Computed values

Crystal  Space group  Case  Theory  Remark  Result  experimental value
Y$_{2}$Tc$_{2}$O$_{7}$  Fd-3m  -  r2SCAN  -  shear modulus 102 GPa; Young's modulus 261 GPa  -
Heusler Co2TiAl  Fm-3m  -  PBEsol  -  magnetic moment 0.24 μB/atom  saturation moment per atom = 0.1875 μB (5 K, SQUID magnetometry)
Ca2Ag2SiO5  P21/m  -  r2SCAN  -  formation energy -2.23 eV/atom  -
Ni2VGe  P63/mmc  -  PBEsol with the coupling to phonons  -  Sommerfeld coefficient γ 12.32 mJ/(mol K²)  -
MoMn$_{4}$C$_{2}$  P2$_{1}$  -  r2SCAN  -  formation energy -0.04 eV/atom  -
MnRuIrSi  F-43m  -  r2SCAN  -  formation energy -0.58 eV/atom  -
V$_{2}$MoO$_{7}$  P-1  -  r2SCAN+U+rVV10  -  computed least direct gap 1.08 eV  -
Zr$_{2}$Ag$_{9}$As$_{5}$  P2$_{1}$/m  no spin  r2SCAN+rVV10  -  density 8.78 g/cm³; cohesive energy 3.78 eV/atom; states at Fermi level 0.215 per eV per atom  -
Zn3HfPN5  Cmc21  -  r2SCAN+rVV10  -  density 7.17 g/cm³; energy above competing phases 27 meV/atom; cohesive energy 4.75 eV/atom  -
BaCoGaN$_{2}$  I4/mmm  -  r2SCAN  -  density 5.65 g/cm³; energy above competing phases 62 meV/atom; cohesive energy 4.37 eV/atom; states at Fermi level 0.31 per eV per atom  -
MoGeBi  I4/mmm  -  r2SCAN+rVV10  the magnetic order is undecided  magnetic moment 0.00 μB/atom  -
V$_{4}$SiAs$_{4}$  P2$_{1}$/m  -  r2SCAN+rVV10  -  formation energy -0.53 eV/atom  -
Mg3Mn2N4  Pmmn  -  HSE06  -  computed band gap 0.00 eV  -
Zr$_{7}$B$_{3}$  P2$_{1}$/m  -  r2SCAN  -  volume 17.6 Å³/atom  -
V$_{3}$W$_{2}$B$_{4}$C$_{3}$  P-6m2  -  r2SCAN  -  density 9.42 g/cm³; energy above competing phases 82 meV/atom; cohesive energy 6.95 eV/atom; states at Fermi level 0.36 per eV per atom  -
Co$_{12}$Rh$_{3}$Pt  Imm2  -  r2SCAN  -  formation energy -0.02 eV/atom  -